First-principles data

r2SCAN+D4 gives rocksalt CdO(001) surface (21.2 Å film) (remark: doubtful: the gap is so narrow that the bands may be crossed or inverted) a theoretical band gap of 0.1 eV. In the lab, bulk CdO (Fm-3m) shows an optical gap of 2.1 eV (mostly optical data, may exceed electronic gap).
rVV10 gives tetragonal Hf2SiAsTe2 (P-4m2) a lowest optical phonon at the zone centre (negative if imaginary) of 57.23 cm⁻¹.
DFT-PBEsol gives substitutional Al on the Zn site (site 1 of 3) in orthorhombic Zn4Ag3MgBa2 (C222) (1 in 12) a density of states within about 0.4 eV of the Fermi level of 0.576 states/eV per atom.
HISS gives edgarite (FeNb3S6) a largest spin moment on one atom of 1.894 μB. Experiment gives it an ordered moment of 3.8 μB (for Fe, 4.2 K).
MACE-MPA-0 (machine-learned potential) gives orthorhombic Li3Ge (Immm) a volume of 15 Å³/atom.
DFT (LDA) gives triclinic BiAgCuO4 (P-1) (remark: doubtful: it includes the strain energy of another functional's geometry) an energy of mixing from Cu2BiO4 and Ag2BiO4 in the I41/a structure of 8.387 meV/atom.
HISS gives a neutral C vacancy (site 2 of 3) in TiNb3C3 (R3m) (28-atom cell) a density of states within about 0.4 eV of the Fermi level of 0.352 states/eV per atom.
MACE-MPA-0 (machine-learned potential) gives a neutral vacancy on the As sublattice (site 1 of 4) in rhombohedral Al5InAs6 (R3) (24-atom cell, from the pure elements) a formation energy of 3.8 eV.
optB86b-vdW predicts that the (010) surface of Cs2PdS2 (Immm) (18.4 Å film) has a theoretical smallest direct gap of 0.741 eV.
DFT-PBEsol predicts that LuCoH3 (Cmcm) has a density of states within about 0.4 eV of the Fermi level of 0.245 states/eV per atom.
r2SCAN+SOC gives L12 AgPd3(111) surface (6.8 Å film) a work function of 5.1 eV.
mBEEF gives cubic SnIrHf (F-43m) a density of states within about 0.2 eV of the Fermi level of 1.286 states/eV per atom and a mean Fermi velocity of 2.663 10⁵ m/s.
DFT-PBEsol gives a neutral Al-on-Ni antisite in TiRuNiAl (F-43m) (32-atom cell) a density of states within about 0.4 eV of the Fermi level of 0.678 states/eV per atom.
rVV10 gives substitutional In on the Se site (site 2 of 3) in monoclinic HfSe3 (P2_1/m) (1 in 24) a density of states within about 0.4 eV of the Fermi level of 0.163 states/eV per atom.
vdW-DF3-opt1 gives tetragonal CuTa(100) surface (P4/nmm) (11.1 Å film) (remark: doubtful: it includes the strain energy of another functional's geometry) a surface energy of 2.6 J/m2.
DFT-r2SCAN predicts that Ti3Co2IrRh3Al3 (Imm2) has a bulk modulus of 214 GPa.
BEEF-vdW predicts that tetragonal SnInCu2Pd2(100) surface (I4mm) (7.5 Å film) has a density of states within about 0.2 eV of the Fermi level of 0.422 states/eV per atom.
DFT-HSE06 gives cubic Rh6Ti2B(111) surface (Fm-3m) (13.5 Å film) (remark: doubtful: it includes the strain energy of another functional's geometry) a surface energy of 2.5 J/m2.
DFT-r2SCAN gives the (010) surface of Bi2InO4F (C2/m) (8.5 Å film) an electron affinity of 3.7 eV.
HSEsol gives substitutional vanadium on the W site (next to 6 Te) in hexagonal ordered W0.5Mo0.5Se0.5Te1.5 (P-6m2) (1 in 6) (remark: doubtful: the k-mesh, or the interpolation on it, may be too coarse) a net spin moment of the cell of 0.001 μB and a largest spin moment on one atom of 0.093 μB.
TM predicts that monoclinic WNbS2Te2 (Cm) has a density of states within about 0.4 eV of the Fermi level of 0.525 states/eV per atom.
DFT-PBEsol predicts that the (100) surface of Pt7ZnSi2 (I4/mmm) (7.9 Å film) has a surface energy of 2.0 J/m2.
DFT-r2SCAN gives the (11-20) surface of NbMoN (P3m1) (4.6 Å film) a density of states within about 0.2 eV of the Fermi level of 1.016 states/eV per atom.
rev-vdW-DF2 predicts that rocksalt TaC(001) surface (Fm-3m) (11.1 Å film) has a work function of 3.9 eV. Measurements on the (001) surface of TaC (Fm-3m) find a work function of 4.3 eV ((001) face, experiment quoted from Aizawa).